First-principles data

HfRh₄Zn₂Sn (space group P4/mmm) was studied in r2SCAN meta-GGA, where its mean atomic volume equals 15 Å³ per atom.
Within r2SCAN meta-GGA, Tm₆Cu₁₆Al₇ (space group Fm3̄m) is found to have a mean atomic volume of 15 Å³ per atom.
Within r²SCAN+U, CuTeF6 (space group P-1) is found to have a mean atomic volume of 14 Å³ per atom.
Within r2SCAN meta-GGA, HfFeCoGa (space group F-43m) is found to have a mean atomic volume of 14 Å³ per atom.
Sr2SbO2Se2 (space group C2/m) was studied in r2SCAN meta-GGA, where its mean atomic volume equals 22 Å³ per atom.
Within r2SCAN meta-GGA, Ca₂CuAl (space group Amm2) is found to have a mean atomic volume of 26 Å³ per atom.
Sc₂HfIr₃ (space group Cmmm) was studied in r2SCAN meta-GGA, where its mean atomic volume equals 17 Å³ per atom.
Within r²SCAN+U+rVV10, MnSn₃Br₈ (space group R3̄m) is found to have a mean atomic volume of 32 Å³ per atom.
Sr₂MgPd₄P₃ (space group P4̄m2) was studied in r2SCAN meta-GGA, where its mean atomic volume equals 19 Å³ per atom.
Within r²SCAN+rVV10, BaSrPBr (space group R3m) is found to have a mean atomic volume of 34 Å³ per atom.
TlInZrSe₃ (space group P2₁/m) was studied in r²SCAN+rVV10, where its mean atomic volume equals 27 Å³ per atom.
In the lab, NbMnGe (P-62m) shows a volume of 14.94 Å³/atom (diffraction). Within r2SCAN meta-GGA, NbMnGe (space group P4/nmm) is found to have a mean atomic volume of 15 Å³ per atom.
Within r²SCAN+U, BaCoRhO₆ (space group P1) is found to have a mean atomic volume of 14 Å³ per atom.
Ti₂Cr₃Si (space group R3̄m) was studied in r2SCAN meta-GGA, where its mean atomic volume equals 13 Å³ per atom.
Within r²SCAN+rVV10, La₄YS₇ (space group Cm) is found to have a mean atomic volume of 26 Å³ per atom.
Within r2SCAN meta-GGA, La4O3N2 (space group C2/m) is found to have a mean atomic volume of 19 Å³ per atom.